Calculations on ordered Cd0.5Zn0.5O in Pmc2_1 with PET-OMat-S (machine-learned potential) yield a lowest optical phonon at the zone centre (negative if imaginary) of 55.09 cm⁻¹.
With PET-MAD-S 1.6 (machine-learned potential), we obtain for ordered Ge0.75Si0.25 in R-3m ((0001)-plane biaxial strain: +0.5%) a lowest optical phonon at the zone centre (negative if imaginary) of 53.20 cm⁻¹.
Calculations on cadmium sulfide in P6_3mc with PBEsol yield a lowest optical phonon at the zone centre (negative if imaginary) of 36.67 cm⁻¹.
With PBEsol, we obtain for Ga7BN8 in Pm a lowest optical phonon at the zone centre (negative if imaginary) of 140.8 cm⁻¹, a mean electronic relative permittivity of 5.870 and a long-wavelength refractive index (mean over directions) of 2.423.
Calculations on WMoCoB2 in Cmmm with SevenNet-l3i5 (machine-learned potential) yield a lowest optical phonon at the zone centre (negative if imaginary) of 97.78 cm⁻¹.
Calculations on MgGeO2 in P4/nmm with rVV10 yield a lowest optical phonon at the zone centre (negative if imaginary) of -171.6 cm⁻¹.
Calculations on GaAl2Sb3 in P3m1 with LDA yield a lowest optical phonon at the zone centre (negative if imaginary) of 43.53 cm⁻¹.
With GFN1-xTB (tight binding), we obtain for 2H-WSe2 in P63/mmc (-3.6% biaxial strain in the (0001) plane) a lowest optical phonon at the zone centre (negative if imaginary) of 26.82 cm⁻¹.
Calculations on rutile titanium dioxide in P4_2/mnm ((001)-plane biaxial strain: -0.5%) with MACE-MPA-0 (machine-learned potential) yield a lowest optical phonon at the zone centre (negative if imaginary) of -106.0 cm⁻¹.
Calculations on Pb2CaMoO6 in Fm-3m with PBE+U yield a lowest optical phonon at the zone centre (negative if imaginary) of -188.3 cm⁻¹.
With CHGNet 0.3.0+D3(BJ) (machine-learned potential), we obtain for K2NiF4-type barium orthostannate ((001)-plane biaxial strain: -2.4%) a lowest optical phonon at the zone centre (negative if imaginary) of 65.80 cm⁻¹.
With PBE, we obtain for TaNbP2 in Imm2 (-1.6% biaxial strain in the (001) plane) a lowest optical phonon at the zone centre (negative if imaginary) of 160.6 cm⁻¹.
Calculations on magnesium niobate in Cmmm with MACE-MPA-0 (machine-learned potential) yield a lowest optical phonon at the zone centre (negative if imaginary) of -122.8 cm⁻¹.
With PBEsol, we obtain for gamma-Ge3N4 in Fd-3m a lowest optical phonon at the zone centre (negative if imaginary) of 149.0 cm⁻¹, a mean electronic relative permittivity of 6.934, a long-wavelength refractive index (mean over directions) of 2.633 and a birefringence (extraordinary less ordinary index) of 0.000. As measured, it has a refractive index of 2.4 (Brillouin scattering combined with laser ultrasonics).
Calculations on wurtzite AlSb in P63mc with PET-OMAD-S (machine-learned potential) yield a lowest optical phonon at the zone centre (negative if imaginary) of 47.96 cm⁻¹.
Calculations on a sheet of ordered SnS0.5Se0.5 with WC yield a lowest optical phonon at the zone centre (negative if imaginary) of 36.34 cm⁻¹.